DFT results

BaPd2In3 (No. 63) | r2SCAN meta-GGA | heat of formation -0.6 eV per atom
CuBeGaSe3 (No. 122) | r2SCAN meta-GGA | heat of formation -0.7 eV per atom
CaCu2O2 (No. 62) | r2SCAN meta-GGA | heat of formation -1.6 eV per atom
Mg3ZnTe4 (P-43m) | HSE06 hybrid DFT | heat of formation -0.9 eV per atom
GeIrS (No. 14) | r2SCAN meta-GGA | heat of formation -0.5 eV per atom
Cd4Te3S (Pmm2) | r2SCAN+rVV10 | heat of formation -0.6 eV per atom
La2IrO6 (No. 136) | r2SCAN meta-GGA | heat of formation -2.4 eV per atom
MgZnTi2O6 (No. 146) | r2SCANh | heat of formation -3.0 eV per atom
NbICl3 (No. 71) | r2SCAN+rVV10 | heat of formation -1.4 eV per atom
orthorhombic NaTaO3 (Pnma) | r2SCAN meta-GGA | heat of formation -2.9 eV per atom; vs expt.: formation enthalpy -1378 kJ/mol (orthorhombic perovskite, powder, 298 K, oxide melt solution calorimetry with thermochemical cycle)
Cu2HfGa (No. 194) | r2SCAN meta-GGA | heat of formation -0.3 eV per atom
MgGa2SiAs4 (I-42m) | HSE06 hybrid DFT | heat of formation -0.4 eV per atom
Mg6TiO8 (No. 225) | r2SCAN meta-GGA | heat of formation -3.0 eV per atom
Zr3AlC2 MAX phase | r2SCAN meta-GGA | heat of formation -0.9 eV per atom
cubic cadmium selenide (No. 216) | r2SCAN meta-GGA | heat of formation -0.8 eV per atom; vs expt.: CdSe (α, P63mc): formation enthalpy -142 kJ/mol (298.15 K, third-law evaluation of vapour pressures, Knudsen torsion effusion)
Mg2GaSbO6 (No. 146) | r2SCAN meta-GGA | heat of formation -2.3 eV per atom